Calculated properties

- aluminum trichloride (C2/m), 2D sheet, 4-layer-thick film: r²SCAN+D3(BJ) ionization potential 8.14 eV
- Fe3Co2, (0001)-oriented slab, ~8 Å thick ({111} of the parent cubic lattice), outermost Co replaced by Pd: GGA-PBEsol E_vac − E_F 4.50 eV
- BaHfN2 (R3m), (11-20) surface, thickness t = 9.1 Å: GGA-PBE ionization potential 2.85 eV
- PbCdSeTe (R3m), (11-20) surface, thickness t = 4.4 Å: PET-MAD-S 1.6 (machine-learned potential) γ_surf 0.16 J/m^2
- ordered Mg0.5Zn1.5SnS1.5Se1.5 (P31m): PBE+D3(BJ) direction-averaged hole mass m_h (harmonic mean) 0.449 m_0
- Cu2GaAlO4 (P-3m1): GGA-PBEsol elastic constant C33 539.1 GPa, elastic constant C44 33.43 GPa, Poisson's ratio (Hill) 0.321, aggregate compressional wave velocity V_P 6.845 km s⁻¹, polycrystalline transverse sound velocity 3.511 km s⁻¹, Debye temperature derived from elastic moduli 535.9 K
- HfTa2Ge6 (C222), (001) surface, thickness t = 13.7 Å: r²SCAN E_vac − E_F 4.27 eV
- strontium zirconium oxide (Pnma), (100) surface, thickness t = 11.8 Å: GGA-PBE mean nearest-neighbor separation 2.127 Å, extent of the slab's atomic coordinates along the surface normal 10.70 Å, shortest interatomic distance 1.934 Å
- ordered Ga0.5Al0.5As (Pmc2_1), neutral V_Al, periodic cell with 32 atoms: PBE+D3(BJ) (remark: doubtful) total magnetization of the cell 0.119 μB, highest spin moment of any atom 0.044 μB
- ordered Si0.5Ge2.5N4 (Pm), neutral Ge_i, 28-atom supercell, elemental reference states: MACE-MPA-0 (machine-learned potential) defect formation energy 3.30 eV
- LiCoAs (P4/nmm), (001) surface, thickness t = 18.2 Å: GGA-PBEsol γ_surf 0.44 J/m^2
- InGaAlN3 (P2_1): GGA-PBEsol atomic volume 12.2 Å^3/atom
- W2Se3Te (Cm), Ta substituting for W (site 1 of 3), 1 in 8: r²SCAN+rVV10 substitution energy -1.03 eV
- La2Ti2SiO9 (C2/m): r²SCAN+rVV10 calculated widest DOS gap near the Fermi level E_F 3.096 eV, calculated occupied-unoccupied gap 3.096 eV
- Ge3N4 (I-43d), Bi substituting for Ge, 16.7% Bi: SCAN (remark: doubtful) total magnetization of the cell 0.428 μB, highest spin moment of any atom 0.072 μB
- pyrite-type ruthenium oxide: LDA near-Fermi-level density of states (DOS, window half-width ≈ 0.4 eV) 0.492 states/eV per atom
- SnSeS, (110)-oriented slab, ~8 Å thick ({100} of the parent cubic lattice), outermost S replaced by Te: PBEsol+D3(BJ) ionization potential 5.39 eV
- scheelite-type yttrium vanadate, (001) surface, thickness t = 11.1 Å: r²SCAN mean nearest-neighbor separation 1.817 Å, extent of the slab's atomic coordinates along the surface normal 10.18 Å, shortest interatomic distance 1.697 Å
- CuIn2 (C2/m): GGA-PBE lattice constant a 5.592 Å, length of lattice vector b 3.582 Å, lattice parameter c 6.478 Å, ρ 7.508 g/cm3, mean nearest-neighbor separation 2.721 Å, angle β between the conventional lattice vectors a and c 92.06 degrees
- calcium acetylide (Cmcm): GGA-PBE near-Fermi-level density of states (DOS, window half-width ≈ 0.2 eV) 0.186 states/eV per atom
- Ga2Al2N3As (Cm), (010) surface, 5.1 Å film: GGA-PBE EA 4.08 eV
- CrReO6 (P21/m): r²SCAN+rVV10 (remark: doubtful: it includes the strain energy of another functional's geometry) formation energy per atom -1.50 eV per atom
- TiPtSe4 (P-3m1), S substituting for Se (next to 3 Ti), 1 in 16: PBE+D3(BJ) lattice constant a 3.629 Å, lattice parameter c 10.81 Å, doped-site bond distance d_avg, averaged over the 3 nearest neighbours 2.439 Å, relative change in volume per atom -0.584 %
- silver(I) carbonate (P2_1/m), (001) surface, thickness t = 15.0 Å: GGA-PBE EA 5.30 eV
- sphalerite (zinc(II) sulfide), (110) surface, thickness t = 7.7 Å: PET-OMAD-S (machine-learned potential) γ_surf 0.50 J/m^2
- NiAs-type nickel monotelluride (P6_3/mmc), (10-10) surface, thickness t = 3.4 Å: GGA-PBEsol (remark: doubtful) shortest interatomic distance 2.576 Å
- Ga2AlAs2Sb (Imm2), (010) surface, thickness t = 6.2 Å: GGA-PBEsol mean nearest-neighbor separation 2.491 Å, extent of the slab's atomic coordinates along the surface normal 4.857 Å, shortest interatomic distance 2.449 Å
- hcp elemental silver, Ge_Ag, 1-in-36 replacement: r²SCAN+D3(BJ) (remark: doubtful: it includes the strain energy of another functional's geometry) substitution energy 0.26 eV
- wurtzite aluminium nitride, (10-10) surface, thickness t = 13.5 Å: GGA-PBEsol ionization potential 5.70 eV; vs measured: AlN (P63mc): ionisation energy = 9.5 eV (air-exposed epitaxial film, unchanged after sputter and anneal, synchrotron ARUPS)
- PtAu (P-6m2), Hg_Au, 1-in-18 replacement: optB86b-vdW (remark: doubtful: it includes the strain energy of another functional's geometry) substitution energy -0.01 eV
- rutile germanium oxide (P4_2/mnm), (100) surface, thickness t = 4.4 Å: GGA-PBEsol calculated bandgap 2.66 eV; vs measured: bulk GeO2 (rutile, P42/mnm): band gap = 4.68 eV (10 K, optical absorption)
- Sb2Se2Te (R-3m), 2D sheet, 2-layer-thick film: PBE+D3(BJ) EA 4.65 eV